Computed values

[GW (G₀W₀@PBE)] MgZnO₂ (space group P3m1), (0001) plane strained biaxially by -1.5%: calculated minimum direct energy gap = 3.438 eV; vs experiment: MgZnO2 (alloy, P63mc): band gap = 4.5 eV (film)
[HSE06@PBE] HgCdSnSe₂S₂ (space group C2): calculated minimum direct energy gap = 1.638 eV
[PBE] Zr₃GeO₈ (space group I4̄2m), +1.6% biaxial strain in (001), no Poisson relaxation: calculated minimum direct energy gap = 3.978 eV
[LDA] SrAgSF (space group P4/nmm): calculated minimum direct energy gap = 1.044 eV
[PBE0@PBE] Li₈S₃O (space group Pm3̄m), +2.25% biaxial strain in (001), no Poisson relaxation: calculated minimum direct energy gap = 4.636 eV
[PBE+SOC] BaSrHf₂O₆ (space group P4/mmm): calculated minimum direct energy gap = 3.689 eV
[HSE06@PBE] Al₃GaP₄ (space group P4̄3m), (111) plane strained biaxially by -1.6%: calculated minimum direct energy gap = 2.170 eV
[r²SCAN] GeTi₂O₆ (space group C2): calculated minimum direct energy gap = 4.413 eV